DFT-r2SCAN gives Y2AgAuS4 (#6) a ΔE_f of -1.51 eV/atom. DFT-PBEsol gives Ba2HfS4 (I4/mmm) a ΔE_f of -1.99 eV/atom. SevenNet-l3i5 (machine-learned potential) predicts that In5Sn (#12) has an average volume per atom of 27.7 Å3/atom. DD-r2SCANH predicts that Li2CdSiSe2STe (#8) (+1.6% (001) biaxial strain) has a theoretical minimum direct band gap of 3.152 eV. DFT-r2SCAN gives In2Al2N3As (P-4m2) an average volume per atom of 15.4 Å3/atom. DFT (LDA) gives Bi2Sn3P6 (#160) (remark: doubtful: it includes the strain energy of another functional's geometry) a ΔE_f of 0.04 eV/atom. HSEsol gives LaRh2P2 (I4/mmm) a theoretical VBM–CBM gap of 0.00 eV. DFT-HSE06 gives BeCu2SnTe4 (#82) (-1.6% strain applied along the [100] axis) a theoretical VBM–CBM gap of 0.82 eV. AM05 predicts that Sc2HfS4 (Cmmm) has a theoretical VBM–CBM gap of 0.00 eV. WC predicts that ordered AlP0.75Sb0.25 (#38) (-2.4% strain applied along the [100] axis) has a theoretical VBM–CBM gap of 0.00 eV. DFT (LDA) gives BeMg3S4 (#215) an average high-frequency dielectric constant of 4.530, an isotropically averaged refractive index n(λ → ∞) of 2.128 and a Δn (n_e − n_o) of 0.000. PET-OMat-S (machine-learned potential) predicts that Gd2Mn2Si5Ge (Amm2) (remark: without LO-TO splitting) has a top zone-centre optical mode of 433 cm^-1. In experiments on unstrained InS (Pnnm), the band gap is 1.9 eV (single crystal, 300 K, optical measurements). HSE06+D3(BJ) predicts that InS (#166) (-2% (0001) biaxial strain) has a theoretical VBM–CBM gap of 2.04 eV. HSE06+D3(BJ) gives ordered GaAlTe1.5S1.5 (#8) an average volume per atom of 22.9 Å3/atom. DFT-HSE06 predicts that SbB3P2As2 (#156) (in the unit cell of AlB3P2As2) has a theoretical VBM–CBM gap of 0.00 eV. DFT-r2SCAN predicts that ordered Mg0.5Cd0.5MoN2 (#164) (in the unit cell of MgZnMo2N4) has a ⟨d_NN⟩ of 2.122 angstrom and a mean Cd-site bond distance (CN = 6) of 2.321 angstrom. WC predicts that In2Ga2BSb5 (#119) has an average volume per atom of 29.0 Å3/atom. CHGNet 0.3.0 (machine-learned potential) gives Lu2AsBi (#166) (+1.2% (0001) biaxial strain) (remark: without LO-TO splitting) a top zone-centre optical mode of 139 cm^-1. HSE12s predicts that RhCoP (#216) has a DOS within ~0.2 eV of E_F of 0.275 states/eV per atom and a mean magnitude of the group velocity on the Fermi surface of 9.543 10⁵ m/s. Experiment gives unstrained InSe (γ, R3m) a thermal conductivity of 0.76 W/(m K) (along c) and a thermal conductivity of 8.5 W/(m K) (in the basal plane). PET-OMat-S+D3(BJ) (machine-learned potential) predicts that gamma-InSe (#160) (-3% (0001) biaxial strain) has an average lattice thermal conductivity at room temperature of 7.656 W/(m·K), a basal-plane (⊥ c) lattice thermal conductivity at room temperature of 10.69 W/(m·K), a lattice thermal conductivity parallel to c (300 K) of 1.579 W/(m·K) and an average lattice thermal conductivity of the isotopically pure crystal at room temperature of 7.821 W/(m·K). DFT-HSE06 gives CoRh2Au (#119) an elastic stiffness c13 of 137.1 GPa, an elastic stiffness c33 of 250.9 GPa, an elastic stiffness c44 of 91.82 GPa, a largest atomic spin magnetic moment of 2.517 μB, a ν_VRH of 0.358 and an isotropic aggregate V_P of 4.308 km/s. HSE12 gives In3NAsSb (P3m1) (+0.5% uniaxial strain along [1-100]) a theoretical VBM–CBM gap of 0.00 eV. DFT-PBEsol predicts that NaHgSb (P4/nmm) has a DOS within ~0.2 eV of E_F of 0.263 states/eV per atom. HISS gives Sc2SiTe (#160) a DOS within ~0.2 eV of E_F of 0.103 states/eV per atom. DSH gives GaAl2As3 (C222) (on the lattice of GaAl2P3) a theoretical VBM–CBM gap of 1.99 eV. HISS+SOC predicts that AgIn3Sb2Te2 (#115) (+1% (001) biaxial strain) has a theoretical minimum direct band gap of 0.501 eV, an E_strain of 1.238 meV/atom and an average in-plane stress (σ_xx + σ_yy)/2 (tensile > 0) of 0.583 GPa. DFT-PBEsol gives Al2Ga2TiO8 (#12) a ΔE_f of -2.63 eV/atom. r2SCAN+SOC gives ZrTiAg (#123) a DOS within ~0.2 eV of E_F of 0.563 states/eV per atom. DFT-r2SCAN predicts that KSeO2H (#11) has a bulk elastic modulus of 19 GPa. N12 gives Co3Pt3Ni2 (#69) an average volume per atom of 12.4 Å3/atom. DFT-r2SCAN predicts that Ba2NiCu (#38) (in the unit cell of Ba2PtCu) has a theoretical VBM–CBM gap of 0.00 eV. DFT-PBEsol predicts that TiTaSb (#139) (under +5.4% shear between [001] and [110]) has a frequency of the lowest Γ-point optical mode (negative values denote imaginary frequencies) of 94.61 cm^-1.